Ba1 O6 Pd1 Te2 [C2/m, No. 12] by r2SCANh -> theoretical band gap 2.92 eV
LuAP (LuAlO3) [Ia-3, No. 206] by HSE06 hybrid DFT -> theoretical band gap 6.25 eV
Nb24 O25 [P4/mmm, No. 123] by r2SCAN meta-GGA -> theoretical band gap 0.00 eV
Ba5 Hg3 O1 [I4/mcm, No. 140] by r2SCAN+rVV10 -> theoretical band gap 0.00 eV
scandium vanadate (ScVO4) [P2/c, No. 13] by HSE06 hybrid DFT -> theoretical band gap 3.38 eV [experiment: ScVO4 (I41/amd): optical gap = 3.49 eV (77 K, lowest band of the luminescence excitation spectrum)]
Ba40 Bi14 Ge1 Nb1 O16 [I4/mmm, No. 139] by r2SCAN+rVV10 -> theoretical band gap 0.22 eV
Ni16 O32 Po1 Si7 [R3m, No. 160] by r2SCAN+U -> theoretical band gap 1.77 eV
B3 Ca4 N6 Na1 [R-3m, No. 166] by DD-r2SCANH -> theoretical band gap 4.36 eV
Al12 C5 S8 [I-4, No. 82] by DD-RSH-CAM -> theoretical band gap 3.19 eV
Cl11 Li3 Ti4 [P3, No. 143] by HSE06 hybrid DFT -> theoretical band gap 1.45 eV
Zn4Al6S13 [I-43m] by HSE06 hybrid DFT -> theoretical band gap 3.30 eV
Ca1 Mo3 S4 [P-1, No. 2] by HSE06 hybrid DFT -> theoretical band gap 1.92 eV